DFT results

Calculations on As2Bi6La3Sb (C2/m) (-0.5% biaxial strain in the (010) plane) with PET-OMat-S (machine-learned potential) (remark: doubtful: it relaxed to a cell whose proportions differ from the given one's by over 8%; without LO-TO splitting) yield a highest optical phonon frequency at Γ of 138 cm^-1.

With HSE06 hybrid DFT, we obtain for Co2HfSi2 (I4/mmm) a calculated band gap of 0.00 eV.

Calculations on Al3As8In5 (Cm) with DFT (PBEsol) yield a cell volume per atom of 26.0 Å3/atom.

With DFT-LDA, we obtain for Ca2SSe2Sr (Immm) (-2.4% biaxial strain in the (001) plane) a cell volume per atom of 24.1 Å3/atom.

With r2SCAN meta-GGA, we obtain for AgInS2 (AIS) (R-3m) a ΔEf of -0.53 eV/atom.

With DFT (PBEsol), we obtain for Li2P2Zr (P-3m1) (remark: without LO-TO splitting) a highest optical phonon frequency at Γ of 439 cm^-1.

With r2SCAN+D3(BJ)+SOC, we obtain for Bi2GeO5 (Cmc21) (+1.5% biaxial strain in the (100) plane) a calculated band gap of 2.66 eV. Experimentally, Bi2GeO5 (orthorhombic, Cmc21) has an optical gap of 3.35 eV (powder, nanostructure, from absorption edge near 370 nm, nanosheet microflowers, UV-vis diffuse reflectance).

Calculations on Al2Ta (P4/mmm) with HSE06 hybrid DFT yield an electronic density of states near the Fermi level (within about 0.4 eV) of 0.445 states/eV per atom.

With r2SCAN meta-GGA, we obtain for CuSSeY (Cmm2) a ΔEf of -1.48 eV/atom.

With revPBE0+SOC, we obtain for Al2As2Ga2PSb (Fmm2) a cell volume per atom of 23.9 Å3/atom.

Calculations on PtSb2 (Fm-3m) with DFT (PBEsol) yield an electronic density of states near the Fermi level (within about 0.2 eV) of 0.325 states/eV per atom.

Calculations on FeNbPt2 (P4/mmm) with MS-B86bl yield a ΔEf of -0.55 eV/atom.

With DFT (PBEsol), we obtain for CaPtAs2O8 (C2/m) (+1% biaxial strain in the (001) plane) a calculated minimum direct band gap of 1.630 eV.

With SevenNet-0 (machine-learned potential), we obtain for SbSc2Sn (R-3m) (on the lattice of Sc2SnAs) a lowest zone-center optical phonon frequency (negative if imaginary) of 116.9 cm^-1.

With DFT (PBEsol), we obtain for Ag4CsKRb2Te4 (I4mm) a lowest zone-center optical phonon frequency (negative if imaginary) of 34.93 cm^-1.

With vdW-DF3-opt1, we obtain for SnSe2 (tin(IV) selenide) (R-3m) (at 6 GPa) a lowest zone-center optical phonon frequency (negative if imaginary) of 110.3 cm^-1.

Calculations on Ga2Ge2La (P-3m1) with DFT (PBEsol) yield a ρ(300 K) of 36.9 μΩ cm.

With PET-OMat-S (machine-learned potential), we obtain for PbSeSnTe (R-3m) a ΔEf of -0.42 eV/atom.

Calculations on BeInAlSe2S2 (C2) with mBEEF yield a ΔEf of -0.92 eV/atom.

Calculations on InLiP (P-3m1) with PET-MAD-S 1.6 (machine-learned potential) yield a ΔEf of -0.57 eV/atom.

With DFT-LDA, we obtain for ω-niobium metal an electronic density of states near the Fermi level (within about 0.2 eV) of 0.890 states/eV per atom and an average band velocity magnitude at EF of 4.589 10⁵ m/s.

Calculations on Al3NiPtRh (P3m1) (-3% biaxial strain in the (0001) plane) with r2SCAN meta-GGA yield a ρλ along the c-axis of 8.470 10⁻¹⁶ Ω m², an elastic strain energy of 29.56 meV atom⁻¹ and a mean in-plane stress (negative in compression) of -12.08 GPa.

Calculations on LaPtZn2 (R3m) with DFT (PBEsol) yield a calculated band gap of 0.00 eV.

With DFT-LDA, we obtain for CMoNRuW2 (Imm2) an electronic density of states near the Fermi level (within about 0.4 eV) of 0.601 states/eV per atom.

With HSE06 hybrid DFT, we obtain for ScAuIn5 (P4/mmm) a cell volume per atom of 23.5 Å3/atom.

Calculations on C2Nb2Ta (Immm) (on the lattice of ZrNb2C2) with DFT (PBEsol) yield a ρ(300 K) of 29.8 μΩ cm.

With BEEF-vdW, we obtain for HfSn2 (I4/mmm) (on the lattice of NbSn2) an electronic density of states near the Fermi level (within about 0.2 eV) of 0.819 states/eV per atom, an average band velocity magnitude at EF of 5.200 10⁵ m/s, a directionally averaged bare plasma frequency of 6.037 eV, an in-plane Drude plasma frequency of 6.087 eV, a Drude plasma frequency for light polarized along c of 5.938 eV and a (ρλ)_avg over directions of 9.033 10⁻¹⁶ Ω m².

With r2SCAN meta-GGA, we obtain for InP (P42/mnm) a cell volume per atom of 27.1 Å3/atom. Experiment gives InP (F-43m) a volume of 25.41 Å³/atom (diffraction).

With r2SCAN+D4, we obtain for In3GaPSb3 (R3m) an electronic density of states near the Fermi level (within about 0.2 eV) of 0.029 states/eV per atom.

Calculations on InGaAl2N4 (I-42m) with DFT (PBEsol) yield a cell volume per atom of 11.8 Å3/atom.

With DFT (PBEsol), we obtain for Ag2Br2HgI2 (P1) a cell volume per atom of 33.3 Å3/atom.

Calculations on GeSi (I212121) with r2SCAN meta-GGA yield a lowest zone-center optical phonon frequency (negative if imaginary) of 107.6 cm^-1, an orientation-averaged phonon thermal conductivity at 300 K of 39.62 W/(m K) and an orientation-averaged phonon thermal conductivity at 300 K for isotopically pure material of 44.83 W/(m K).